Calculated properties

compound  symmetry  case  theory  remark  result  lab value
Ca₃Sn₂O₇  Cmc2₁  -  r2SCAN+rVV10  -  K0 151 GPa  -
ordered CdSe₀.₈S₀.₂  P3m1  -  r2SCAN+rVV10  -  mean atomic volume 28 A^3/atom  -
LuCuAsO  P4/nmm  -  HSE06  -  calculated bandgap energy 0.0 eV  -
Cu₂BeGeSe₄  I4̄  -  r2SCAN  -  K0 72 GPa  -
Mg₂Ga₂Te₂Se₃  P3̄m1  (0001) facet  r2SCAN+rVV10  -  ionization potential 5.3 eV  -
HgWN₂  P6₃/mmc  (101̄4) facet  r2SCAN  perhaps lowered by a distortion  surface energy γ 0.5 J m⁻²  -
Mo₂InN  P6₃/mmc  -  r2SCAN  -  rms group velocity of electrons at the Fermi energy 4.12 10⁵ m/s; unscreened plasma frequency along a 3.89 eV; intraband plasma frequency for b-axis polarisation 3.89 eV; c-axis plasma frequency 4.17 eV  -
B2 ScPt  -  -  r2SCAN  -  D_calc 11.25 g cm⁻³; E_hull (compound itself excluded from the hull) 15 meV atom⁻¹; atomisation energy per atom 6.15 eV per atom; DOS(EF) 0.54 per eV per atom  -
In8SbAs7  F-43m  (110) surface  r2SCAN  -  surface energy γ 0.5 J m⁻²  -
Ra5Ta4O15  P-3m1  -  HSE06  -  mean atomic volume 15 A^3/atom  -
Ga₄SnSb₂Te  I4̄2m  temperature: 600, bands: hse06, doping: 19  r2SCAN's bands fitted to HSE06's (with spin-orbit coupling)  -  HSE06+SOC band gap of the bands used (negative for band overlap) 0.61 eV  -
AcIr₂Sn₂  P4/nmm  -  phonons alone in r2SCAN, at 300 K  -  mean free path of conduction electrons at 300 K with the r2SCAN meta-GGA 4.5 nm  -
trigonal barium disilicide  -  (101̄1) facet  r2SCAN  -  electron work function 3.0 eV  -
LaNi₂GeSb  P4/nmm  -  r2SCAN+rVV10, harmonic  -  r2SCAN-calculated lowest optical vibrational frequency at Γ (minus sign for imaginary modes) 40 cm^-1; largest vibrational wavenumber at the Brillouin-zone centre (r2SCAN, LO shift omitted) 248 cm^-1; softest cell-doubling zone-boundary phonon in r2SCAN (imaginary frequencies given as negative) 14 cm^-1; wavenumber of the largest imaginary mode at the r²SCAN level (written as negative, 0 if absent) 0 cm^-1; maximum phonon frequency (r2SCAN) 248 cm^-1; first moment of the normalized r2SCAN phonon density of states 152 cm^-1  -
thortveitite (scandium disilicate)  C2/m  -  Boltzmann equation in r2SCAN  -  off-diagonal fraction κOD/κL at 300 K (BTE, r2SCAN) 4.31 %; r2SCAN Boltzmann-transport lattice thermal conductivity anisotropy (highest/lowest direction) at 300 K 1.12; lowest directional κL at 300 K (r2SCAN) 9.25 W/m-K; mean phonon Γ/ω at 300 K (r2SCAN BTE) 1.74 %; direction-averaged lattice contribution to the thermal conductivity at 300 K from Boltzmann transport theory at the r2SCAN level 9.66 W/m-K  thermal conductivity 9.3 W/(m K) (polycrystal, 295 K, steady-state thermoreflectance)
Ca3AsN  Pnma  -  r2SCAN+rVV10  -  K0 67 GPa  -
Sc₃IrO  Cmcm  -  the Boltzmann equation for a metal (on r2SCAN's electron-phonon coupling, with PBEsol's spin-orbit correction)  -  electron mean free path λ at 300 K (r2SCAN, with any SOC correction) 3.0 nm; phonon-limited electrical resistivity at 300 K 102.63 μΩ·cm; r2SCAN resistivity of a square wire of width 8 nm at 300 K, including any spin-orbit correction 92.9 μΩ·cm; τ_Drude (300 K, r2SCAN, SOC-corrected where applicable) 11.5 fs; resistivity anisotropy ρ_max/ρ_min (r2SCAN, with any spin-orbit correction) 2.16; r2SCAN electron-phonon resistivity at 300 K in the lowest-resistivity direction, including any SOC correction 73.84 μΩ·cm  -
Fe₄Si  I4/m  non-spin-polarized  r2SCAN  -  rigidity modulus 110 GPa; elastic modulus 294 GPa  -
hexagonal MnPtGa  P6₃/mmc  -  r2SCAN  -  D_calc 11.73 g cm⁻³; E_hull (compound itself excluded from the hull) -39 meV atom⁻¹; atomisation energy per atom 4.56 eV per atom; DOS(EF) 0.30 per eV per atom  -
BaGe₂O₅ (barium digermanate)  C2/c  -  G0W0 with spin-orbit coupling  -  calculated bandgap energy 6.1 eV  -
orthorhombic perovskite scandium aluminate  -  -  harmonic phonons in HSE06 (as a correction to r2SCAN's)  -  first moment of the normalized HSE06 phonon DOS 436.5 cm^-1; vibrational zero-point energy (ZPE) with the HSE06 hybrid functional 81.2 meV atom⁻¹; lowest phonon frequency at cell-doubling wavevectors (HSE06, negative if imaginary) 119 cm^-1; phonon ω_max (HSE06) 813 cm^-1  -
PdTe (palladium monotelluride)  P4₂/mmc  -  r2SCAN  without scattering by electrons; metallic, and in good metals electrons carry most of the heat; the lattice part leaves out scattering by electrons, so may be too high  aa component of the lattice thermal conductivity tensor at 300 K (BTE with r2SCAN force constants) 9.67 W/m-K; lattice contribution to the thermal conductivity along b at 300 K (Boltzmann transport, r2SCAN meta-GGA) 9.67 W/m-K; κL along c at 300 K (r2SCAN-BTE) 4.79 W/m-K; r2SCAN-BTE orientationally averaged lattice thermal conductivity at 300 K in the isotopically pure limit 8.17 W/m-K; κL along the highest-κ direction at 300 K (r2SCAN, BTE) 9.67 W/m-K  -
MgMo2O4  Fd-3m  temperature: 300, mass of: Mg, mass: 89.0  Boltzmann equation in r2SCAN+U, with Mg's mass set to 89  -  r2SCAN+U BTE mode-averaged phonon linewidth normalized by frequency at 300 K with mass substitution on one element 0.50 %; coherence fraction κC/κL at 300 K (r2SCAN+U, BTE, one element's mass changed) 1.37 %; relative contribution of four-phonon processes to the scattering of heat-carrying modes at 300 K, from the r²SCAN+U Boltzmann transport equation with the atomic mass of one element modified 20.8 %; phonon mean free path at 50% cumulative lattice thermal conductivity at 300 K (BTE, r2SCAN+U, one element's mass changed) 99.7 nm  -
LaNi4Pt  Cmmm  -  Meep, on r2SCAN  -  wire-grid PER at 365 nm 26.1 dB; wire-grid polarizer transmittance at 365 nm 66 %  -
chalcopyrite BeSiSb₂  -  -  strained cells' levels (r2SCAN, without spin-orbit coupling)  -  conduction-band deformation potential 1.6 eV  -
La₂ZnO₄  Cmce  -  r2SCANh  -  net spin moment 0.0 Bohr magnetons per atom  -
CaPt3  Pm-3m  -  r2SCAN  -  E_f -0.6 eV per atom  -
Sc₃ZnGa₃  C2/m  -  r2SCAN  -  maximum local magnetic moment 0.13 μ_B; saturation magnetization 0.05 T; magnitude of the spin polarisation of the Fermi-level density of states 16 %; energy advantage of parallel spin alignment over the best alternative arrangement 4 meV per magnetic atom  -
LiPdTl₄  I4/mcm  -  r2SCAN  -  ρλ product 16.7 10⁻¹⁶ Ω m²; resistivity times electron mean free path along the axis where the product is smallest 16.4 10⁻¹⁶ Ω m²; ρ0λ along the worst transport axis 17.4 10⁻¹⁶ Ω m²; spin polarization P of the electric current (P < 0 for minority spin) 0.00 %  -
YThAs₂  R3̄m  -  r2SCAN with the coupling to phonons  -  Sommerfeld constant γ from r2SCAN 4.39 mJ/(mol K²)  -
HgCd₂O₃  R3̄m  -  Boltzmann equation in r2SCAN  -  off-diagonal fraction κOD/κL at 300 K (BTE, r2SCAN) 4.96 %; r2SCAN Boltzmann-transport lattice thermal conductivity anisotropy (highest/lowest direction) at 300 K 1.36; lowest directional κL at 300 K (r2SCAN) 5.12 W/m-K; mean phonon Γ/ω at 300 K (r2SCAN BTE) 4.42 %; direction-averaged lattice contribution to the thermal conductivity at 300 K from Boltzmann transport theory at the r2SCAN level 5.73 W/m-K  -
Sc2InAl2  Cmmm  -  r2SCAN  -  E_f -0.5 eV per atom  -